DFT results

Compound	Space group	System	Theory	Remark	Result	observed
MgZnSi2O6	Cm	-	DFT-PBEsol	-	density 4.212 g/cc; mean nearest-neighbour distance 1.764 angstrom; cell length a 12.04 angstrom; unit-cell parameter b 2.833 angstrom; lattice parameter c 5.813 angstrom; conventional-cell β 105.8 °	-
silver bismuth disulfide	R-3m	(11-20) surface, film 4.0 angstroms in thickness	PW91	doubtful: it includes the strain energy of another functional's geometry	E_surf 0.2 J m-2	-
Cu6GaSn	P-6m2	neutral Cu-site vacancy (site 2 of 2), 24 atoms per supercell, pure elements as reference	PET-OMAD-S (machine-learned potential)	-	formation energy 0.5 eV	-
CdHgZr2S6	R32	-	DFT-PBEsol	-	hole conductivity effective mass (directional harmonic mean) 0.852 m_e; GH 26.12 GPa; Hill-averaged Young's modulus 71.29 GPa; maximum zone-centre vibrational frequency of the computational cell 389.3 cm⁻¹; VRH Poisson's ratio 0.364; polycrystalline longitudinal elastic wave velocity vl 4.862 km/s	-
chalcopyrite MgSnP2	-	-	DFT (r2SCAN)	-	cell length a 5.893 angstrom; lattice parameter c 11.49 angstrom	-
ordered Hf0.5Zr0.5O2	P2_1	(001) surface, film 15.6 angstroms in thickness	MACE-MPA-0 (machine-learned potential)	-	E_surf 2.0 J m-2	-
TaMoS4	P-6m2	I substituting for S (next to 3 Mo), 1 in 36	PBE+D3(BJ)	-	DOS near EF (about ±0.4 eV) 0.292 states/eV per atom	-
AlB3N4	P-43m	-	PBEsol+D3(BJ)	doubtful: it includes the strain energy of another functional's geometry	ΔH_mix relative to BN (F-43m) and AlN (F-43m) 299.3 meV/atom	-
Mg2PdAg	P4/mmm	-	vdW-DF2	-	DOS near EF (about ±0.4 eV) 0.338 states/eV per atom	-
tantalum digermanide	-	(0001)-oriented slab, around 9 angstroms thick, outermost germanium swapped out for silicon	DFT-PBEsol	-	E_vac − EF 4.4 eV	-
TaSiC2	P3m1	N at the C position (site 3 of 6), 1-in-18 replacement	DFT-PBE	-	DOS near EF (about ±0.4 eV) 0.342 states/eV per atom	-
hafnium orthosilicate	F-43m	Ge at the Si position, 1-in-4 replacement	DFT-PBE	-	cell length a 8.361 angstrom; relative change in volume per atom 2.479 %	-
LaTaO4	I-4m2	-	HSE06@PBE	-	calculated min. direct gap 4.841 eV	-
ordered Ba0.5Sr0.5F2	R-3m	(11-20) surface, film 6.4 angstroms in thickness	DFT (LDA)	-	IP 6.2 eV	-
titanium monocarbide	-	(001)-oriented slab, around 11 angstroms thick, outermost titanium swapped out for vanadium	DFT-PBEsol	-	E_vac − EF 4.3 eV	-
In2GeMoS8	I-4m2	-	DFT-PBEsol	-	cell volume per atom 37 Å³ per atom	-
In3Al2P4As	R3m	(11-20) surface, film 4.0 angstroms in thickness	DFT (LDA)	-	E_surf 0.7 J m-2	-
rhombohedral aluminium carbide	-	-	WC	-	calculated max. energy gap near EF 1.224 eV; calculated energy separation between the highest filled and lowest empty states 1.224 eV	band gap 2.3 eV (single crystal, optical absorption)
CuAl3	R-3m	(11-20) surface, film 5.7 angstroms in thickness	DFT-PBE	-	E_vac − EF 4.2 eV	-
Sr2Ge	Pnma	(010) surface, 7.7 Å film	DFT-PBEsol	-	mean nearest-neighbour distance 3.044 angstrom; z_max − z_min of the slab's atomic positions 6.366 angstrom; smallest interatomic separation 2.992 angstrom	-
zirconium carbosulfide MAX phase	P6_3/mmc	Si at the C position, 1-in-8 replacement	DFT (r2SCAN)	-	DOS near EF (about ±0.4 eV) 0.211 states/eV per atom	-
FeCo4	C2/m	(100) surface, 7.1 Å film	DFT-PBEsol	-	mean nearest-neighbour distance 2.383 angstrom; z_max − z_min of the slab's atomic positions 6.147 angstrom; smallest interatomic separation 2.371 angstrom	-
NiAs-type palladium antimonide	-	(10-10) surface, film 14.1 angstroms in thickness	DFT-PBE	doubtful: it includes the strain energy of another functional's geometry	E_surf 0.7 J m-2	-
SnSi2C3	Imm2	2D sheet, 1-layer	DFT (LDA)	-	formation enthalpy 0.6 eV atom⁻¹	-